Calculated properties

## Bi1 Na3 O4 [Cmmm, no. 65], (001) in-plane biaxial strain of -2.4%, no out-of-plane cell relaxation
HSE06@PBE results
calculated Eg (direct): 2.554 eV
experiment: unstrained Bi1 Na3 O4 (monoclinic, P2/c): band gap 2.61 eV (powder)

## Ag1 Bi2 Br1 S3 [P21/m, no. 11]
GGA-PBEsol results
calculated Eg (direct): 1.225 eV

## Cd3S2Te [P3m1]
r²SCAN results
calculated Eg (direct): 0.333 eV

## Ga1 In3 S1 Se3 [P3m1, no. 156], under biaxial strain of +2.4% in the (0001) plane
GW (G0W0@PBEsol) results
calculated Eg (direct): 0.300 eV

## In1 N3 Sc2 [I4/mmm, no. 139], under biaxial strain of -1% in the (001) plane
HSE03 results
calculated Eg (direct): 1.422 eV

## monoclinic HfO2 [P21/c]
GGA-PBEsol results
calculated Eg (direct): 3.987 eV
experiment: smallest direct gap 5.61 eV (monoclinic, powder, 300 K, diffuse reflectance)

## alpha-trisilicon tetranitride, under biaxial strain of -1.2% in the (0001) plane
GFN1-xTB (tight binding) results
calculated Eg (direct): 4.996 eV
experiment: unstrained Si3N4 (P31c): optical gap 5.6 eV (powder, diffuse reflectance edge)

## GeSc4Te7 [P-3m1]
DFT-LDA results
remark: doubtful: the gap is so narrow that the bands may be crossed or inverted
calculated Eg (direct): 0.841 eV

## ordered Ge0.2Si0.8 [R3m, no. 160], ε_[11-20] = +1.5%, uniaxial
GGA-PBEsol results
calculated Eg (direct): 1.049 eV

## Br2 Cl3 F3 [Cm, no. 8], ε_[010] = -1.2%, uniaxial
PBE+D3(BJ) results
calculated Eg (direct): 1.513 eV

## Al1 Ga1 In2 O6 [P-6m2, no. 187], under biaxial strain of -1.5% in the (0001) plane
PBE0@PBE results
calculated Eg (direct): 4.311 eV

## Ge1 S1 Se1 Sn1 [R3m, no. 160]
GW (G0W0@PBE) results
remark: doubtful: the gap is so narrow that the bands may be crossed or inverted
calculated Eg (direct): 0.102 eV

## BiScS3, sheet
HSEsol results
calculated Eg (direct): 3.002 eV

## Sb3 Sc1 Se4 Te2 [R3m, no. 160], ε_[0001] = +2%, uniaxial
DFT-LDA results
calculated Eg (direct): 0.289 eV

## Ag3 O3 P1 [R3c, no. 161]
HSE06@PBE results
calculated Eg (direct): 2.388 eV

## GeSiO4 [P-3m1]
HSE06@PBE results
calculated Eg (direct): 5.914 eV

## Pt1 S2 Se2 Sn1, free-standing 2D crystal, uniaxial ΔL/L0 = +0.5% along the in-plane direction orthogonal to a shortest lattice vector
GGA-PBEsol results
calculated Eg (direct): 1.365 eV

## ordered Mg0.5Zn0.5O [P3m1, no. 156], ε_[0001] = -3%, uniaxial
PBE+D3(BJ) results
calculated Eg (direct): 1.870 eV
experiment: Mg0.5Zn0.5O (alloy, P63mc): band gap 4.5 eV (film)

## ordered In0.75Ga0.25Se [P3m1, no. 156], ε_[1-100] = +2.4%, uniaxial
DFT-LDA results
remark: doubtful: the gap is so narrow that the bands may be crossed or inverted
calculated Eg (direct): 0.056 eV

## ScTaO4 (scandium orthotantalate) [P-4m2, no. 115]
GW (G0W0@PBE) results
calculated Eg (direct): 4.266 eV

## Mg2SiO4 (dimagnesium silicate) [I-42d, no. 122]
GGA-PBEsol results
calculated Eg (direct): 4.085 eV
experiment: Mg2SiO4 (forsterite, Pnma): band gap 8.7 eV (300 K, normal-incidence specular reflectance)

## gamma-InSe [R3m], +3% uniaxial strain along [0001]
optB88-vdW results
calculated Eg (direct): 0.316 eV
experiment: unstrained InSe (rhombohedral, R3m): smallest direct gap 1.35 eV

## cubic lanthanum aluminum oxide, under biaxial strain of +2.4% in the (111) plane
HSE06@PBE results
calculated Eg (direct): 5.123 eV
experiment: unstrained LaAlO3 (R-3c): band gap 5.6 eV (single crystal, optical measurement)

## Br12 Cs4 In1 Nb1 [R-3m, no. 166]
HSE06@PBE results
calculated Eg (direct): 2.048 eV